Q: What does DFT (PBEsol) give for PbB2HfO6 (R-3) (remark: without LO-TO splitting)?
A: The highest Γ-point phonon frequency is 1233 1/cm.

Q: What does DFT (PBEsol) give for KNaAl2Ge2 (P4mm) (at 8 GPa)?
A: The atomic volume is 19.8 Å³ per atom.

Task: estimate the SevenNet-l3i5 (machine-learned potential) result for AlCa3N3 (Cmcm).
Answer: atomic volume 15.9 Å³ per atom

Q: What does DFT (PBEsol) give for Ag5Pd4 (Immm) ((100)-plane biaxial strain: +1.5%)?
A: The calculated electronic band gap is 0.00 eV.

Task: estimate the r2SCAN+D3(BJ)-ATM result for C5H5ClIAs (P21/m).
Answer: atomic volume 16.9 Å³ per atom

Task: estimate the DFT (PBEsol) result for Zr2Cr2CN3 (Imm2) (spins alternating (001) planes).
Answer: mass density 6.826 g/cm³ and mean NN distance 2.012 Å

Task: estimate the r2SCAN+rVV10 result for Zn2MgCl6 (C2/m).
Answer: atomic volume 21.3 Å³ per atom

Q: What does PET-OMAD-S (machine-learned potential) give for Ti6ZrHfN8 (Fmmm)?
A: The atomic volume is 9.9 Å³ per atom.

Task: estimate the r2SCAN meta-GGA result for AuCuCoSn (Ama2).
Answer: atomic volume 15.5 Å³ per atom

Task: estimate the HSE06 hybrid DFT result for Ni2CaGeSi (P4/nmm) (in the CaPt2GeSi lattice).
Answer: calculated electronic band gap 0.00 eV

Task: estimate the r2SCAN meta-GGA result for Hg5SeTe4 (I-4m2) (+5.4% shear strain between [001] and [110]).
Answer: mean NN distance 2.792 Å, minimum distance from Se to its nearest neighbors 2.703 Å and largest Se–ligand distance in the first coordination shell 2.747 Å

Q: What does r2SCAN+D4 give for BaSe2Te (P-421m)?
A: The conduction-band effective mass is 0.64 m_e.

Q: What does vdW-DF2 give for MgAuP (P63/mmc) (at 8 GPa)?
A: The atomic volume is 18.2 Å³ per atom.

Q: What does HSE06 hybrid DFT give for rhombohedral AlBiO3 (R3c) (+1% biaxial strain in (11-20), no Poisson relaxation)?
A: The mean NN distance is 1.945 Å, the minimum distance from Bi to its nearest neighbors is 2.245 Å and the largest Bi–ligand distance in the first coordination shell is 2.599 Å.

Q: What does SCAN give for B4NPAs2 (P-4m2)?
A: The ΔH_f is -0.08 eV/atom.

Q: What does HSE06 hybrid DFT give for NiPt2Ta (I4/mmm)?
A: The minimum optical phonon frequency ω_min at the Γ point (imaginary modes negative) is 119.4 1/cm.

Q: What does DFT (PBEsol) give for δ-Ni3Ta (-2% uniaxial strain parallel to [100])?
A: The density of electronic states g(E) within roughly 0.2 eV on either side of the Fermi level is 0.613 states/eV per atom, the strain energy is 4.923 meV/atom and the uniaxial stress (tension positive) is -6.551 GPa.

Q: What does PBEsol+SOC give for NaCl-type plutonium monobismuthide?
A: The density of electronic states g(E) within roughly 0.2 eV on either side of the Fermi level is 3.603 states/eV per atom, the maximum local spin moment is 4.718 μ_B and the largest single-atom μ_orb (magnitude) is 2.964 μ_B.
Measurements on it find an ordered moment of 0.5 μB (for Pu).

Q: What does DFT (PBEsol) give for MgGeZn4O6 (P3)?
A: The atomic volume is 12.5 Å³ per atom.

Task: estimate the DFT (PBEsol) result for RuSi2 (Pnnm) (in the CoSi2 lattice).
Answer: density of electronic states g(E) within roughly 0.4 eV on either side of the Fermi level 0.533 states/eV per atom

Task: estimate the DD-RSH-CAM+SOC result for SrBa3Ge2O6 (P-3m1) (in the Ba3SrSn2O6 lattice).
Answer: calculated min. direct gap 4.094 eV

Task: estimate the HSE06 hybrid DFT result for Ba2Al3FeO8 (P3).
Answer: mass density 4.179 g/cm³, mean NN distance 1.912 Å, unit-cell parameter a 5.259 Å, lattice parameter c 8.951 Å and average distance from the Fe site to its 4 nearest neighbors 1.856 Å

Q: What does HSE06 hybrid DFT give for Ca2IrGaO6 (C2/m) (+1.5% biaxial strain in the (010) plane)?
A: The maximum local spin moment is 1.263 μ_B.

Q: What does HSE06 hybrid DFT give for ZnCdSr2O2S2 (P3m1)?
A: The unit-cell parameter a is 3.966 Å, the lattice parameter c is 12.02 Å, the mass density is 4.554 g/cm³ and the mean NN distance is 2.230 Å.

Task: estimate the rev-vdW-DF2 result for PtSn2VS8 (P2/m).
Answer: magnetic moment 0.08 μB per atom

Task: estimate the r2SCAN meta-GGA result for Co4ZrHf2Ge2Si2 (Immm).
Answer: ΔH_f -0.70 eV/atom

Task: estimate the MACE-MPA-0 (machine-learned potential) result for KSeO4 (P-1).
Answer: atomic volume 18.4 Å³ per atom

Task: estimate the WC result for RhRuTi4 (P4/mmm).
Answer: calculated electronic band gap 0.00 eV

Task: estimate the HSE06 hybrid DFT result for BiMgTlI6 (P312).
Answer: calculated min. direct gap 3.414 eV and directionally averaged hole effective mass (harmonic mean) 2.848 m_e

Q: What does r2SCAN meta-GGA give for SnGa4Zn3Sr2 (P-4m2)?
A: The ΔH_f is -0.40 eV/atom.

Q: What does PET-OMAD-S (machine-learned potential) give for ordered Mg0.25Zn0.75Se (P-43m)?
A: The atomic volume is 23.3 Å³ per atom.

Task: estimate the HSE06 hybrid DFT result for ZrMg2SiO6 (R3).
Answer: ΔH_f -3.00 eV/atom